DFT results

Calculations on AcLuO2Se in C2/m with DFT (PBEsol) yield a conduction-band effective mass of 0.41 m₀. When Lu2Ge2O7 (P41212) is measured, the volume is 12.57 Å³/atom (diffraction). With HISS, we obtain for Lu$_2$Ge$_2$O$_7$ in C2/m, no. 12 a V/N of 13.5 Å³ per atom.